DFT results

rutile FeF2 (P42/mnm); revTPSS (remark: in its own antiferromagnetic order); magnetic moment per atom 0.00 μ_B/atom; vs lab value: FeF2 (amorphous): saturation moment per atom 1.3 μB (film, approximate; saturated at high field, below 21 K, magnetization)
YGa (Cmcm); revTPSS; magnetic moment per atom 0.00 μ_B/atom
Th3P4-type La3Se4; r2SCAN+D3; magnetic moment per atom 0.00 μ_B/atom
BiMnO3 (C2/c); optB86b-vdW; magnetic moment per atom 0.80 μ_B/atom; vs lab value: saturation moment per atom 0.72 μB (monoclinic distorted perovskite, ceramic, 5 K, magnetometry)
Heusler Rh2MnGe (Fm-3m); r²SCAN; magnetic moment per atom 1.25 μ_B/atom; vs lab value: saturation moment per atom 1.07 μB (L21, spontaneous magnetisation at 4.2 or 5 K)
L12 TmPt3; MS2 (remark: 4f moments left out); magnetic moment per atom 0.00 μ_B/atom
monoclinic Fe4Al13; PBE+D3; magnetic moment per atom 0.00 μ_B/atom
hausmannite (Mn3O4); r2SCAN0 (remark: in its own antiferromagnetic order); magnetic moment per atom 0.00 μ_B/atom; vs lab value: saturation moment per atom 0.264 μB (body-centred tetragonal, 0 K)
RbFeMo2O8 (P-3m1); HSE06+D3 (remark: D3 may have made this false; in its own antiferromagnetic order); magnetic moment per atom 0.00 μ_B/atom
marcasite CrSb2; r2SCANh (remark: in its own antiferromagnetic order); magnetic moment per atom 0.00 μ_B/atom; vs lab value: CrSb2 (I4/mcm): saturation moment per atom 0.4 μB (saturation moment)
IrSi3 (P63mc); PBE0; magnetic moment per atom 0.00 μ_B/atom
CuSiO3·H2O dioptase; HSE (remark: in its own antiferromagnetic order); magnetic moment per atom 0.00 μ_B/atom
Ni2Mo3O8 (P63mc); PBE+D3 (remark: D3 may have made this false; in its own antiferromagnetic order); magnetic moment per atom 0.00 μ_B/atom
spinel HgCr2S4; HSEsol; magnetic moment per atom 0.86 μ_B/atom; vs lab value: saturation moment per atom 0.764 μB (spinel)
calcite-type NiCO3; GGA-PBEsol (remark: in its own antiferromagnetic order); magnetic moment per atom 0.00 μ_B/atom
Rh2Si (Pnma); RPBE; magnetic moment per atom 0.00 μ_B/atom
RuO2 (Pa-3); AM05; magnetic moment per atom 0.00 μ_B/atom
ilmenite FeTiO3; HSE06+D3 (remark: D3 may have made this false); magnetic moment per atom 0.80 μ_B/atom
Cr3Si (Pm-3n); BLYP; magnetic moment per atom 0.00 μ_B/atom
O'3-NaNiO2 (C2/m); DFT-LDA (remark: in its own antiferromagnetic order); magnetic moment per atom 0.00 μ_B/atom
B2 RuAl (Pm-3m); rev-vdW-DF2; magnetic moment per atom 0.00 μ_B/atom
B2 YIr; revPBE+D3; magnetic moment per atom 0.00 μ_B/atom
hexagonal NbSi2; SCAN; magnetic moment per atom 0.00 μ_B/atom
CeCu2Si2 (I4/mmm); vdW-DF2 (remark: in its own antiferromagnetic order); magnetic moment per atom 0.00 μ_B/atom
A15 V3Si (Pm-3n); optB88-vdW; magnetic moment per atom 0.00 μ_B/atom
C15 HfCo2; rVV10; magnetic moment per atom 0.00 μ_B/atom
PbO-type FeTe; rev-vdW-DF2; magnetic moment per atom 1.01 μ_B/atom
Co3Sn2S2 (R-3m); optB88-vdW; magnetic moment per atom 0.14 μ_B/atom; vs lab value: saturation moment per atom 0.124 μB (shandite, single crystal)
cementite (Fe3C); revPBE; magnetic moment per atom 1.44 μ_B/atom; vs lab value: saturation moment per atom 1.2 μB (cementite, 291 K, average per Fe atom at 18 C)
siderite (FeCO3) (R-3c); r2SCAN+D3 (remark: D3 may have made this false; in its own antiferromagnetic order); magnetic moment per atom 0.00 μ_B/atom
EuSe2 (I4/mcm); optB88-vdW; magnetic moment per atom 2.32 μ_B/atom; vs lab value: saturation moment per atom 2.333 μB (tetragonal, single crystal, in a saturating field, 2 K, isothermal magnetisation)
full-Heusler Co2MnGe; HSE (remark: in its own antiferromagnetic order); magnetic moment per atom 0.00 μ_B/atom; vs lab value: saturation moment per atom 1.28 μB (L21, spontaneous magnetisation at 4.2 or 5 K)